{"compound": "Ru4Ni3", "space_group": "C2/m", "method": "PBEsol", "lowest zone-centre optic mode frequency (negative when imaginary) [cm-1]": 122.3}
{"compound": "CuSr", "space_group": "#62", "system": "neutral B interstitial, copper-rich, 32 atoms/cell", "method": "r²SCAN+SOC", "remark": "doubtful: it includes the strain energy of another functional's geometry", "defect formation energy [eV]": 1.2}
{"compound": "PtPb2", "space_group": "I4/mcm", "system": "(100) surface, 13.9 Å film", "method": "HISS+SOC", "density of states N(E) averaged over approximately E_F ± 0.2 eV [states/eV per atom]": 0.394}
{"compound": "CrCuS₂", "space_group": "#160", "expt.": "volume = 16.35 Å³/atom (300 K, diffraction)", "method": "PBEsol", "mean atomic volume [Å³/atom]": 16}
{"compound": "ReMoTaSe₆", "system": "Se-site Br (next to 1 Mo and 2 Re) in a sheet, 1-in-18 replacement", "method": "MVS", "net spin magnetic moment per cell [Bohr magnetons]": 1, "largest single-site spin moment (m_max) [Bohr magnetons]": 0.459}
{"compound": "Ruddlesden–Popper Sr3Ti2O7", "space_group": "I4/mmm", "system": "Ag substituting for Sr (12-fold site), 1 in 6", "method": "r2SCAN", "unit cell dimension a [angstrom]": 3.895, "c-axis length [angstrom]": 20.41, "⟨d⟩ from the doped site to its 12 NNs [angstrom]": 2.777, "volumetric strain based on volume per atom [%]": -0.574}
{"compound": "La₂O", "space_group": "#123", "system": "(110) surface, 7.7 Å slab", "method": "BLYP", "electron work function [eV]": 1.2}
{"compound": "Ir₂CaBaN₂", "space_group": "#115", "method": "TM", "density of states N(E) averaged over approximately E_F ± 0.4 eV [states/eV per atom]": 0.350}
{"compound": "CdRbGeAs₂", "space_group": "#2", "system": "neutral Xe interstitial, vs. pure elements, 40 atoms/cell", "method": "AM05", "remark": "doubtful: it includes the strain energy of another functional's geometry", "defect formation energy [eV]": 2.7}
{"compound": "SnHgCu₂S₄", "space_group": "#121", "method": "PBEsol+D3(BJ)", "calculated energy gap between occupied and unoccupied states [eV]": 0.000}
{"compound": "Fe11Si", "space_group": "C2/m", "system": "Co substituting for Fe (site 1 of 5), 1 in 33", "method": "r2SCAN", "ΔE_sub [eV]": -0.3}
{"compound": "TiCoPdGa", "space_group": "I-4m2", "system": "neutral Ti vacancy, 32-atom cell", "method": "HSE06", "density of states N(E) averaged over approximately E_F ± 0.4 eV [states/eV per atom]": 0.324}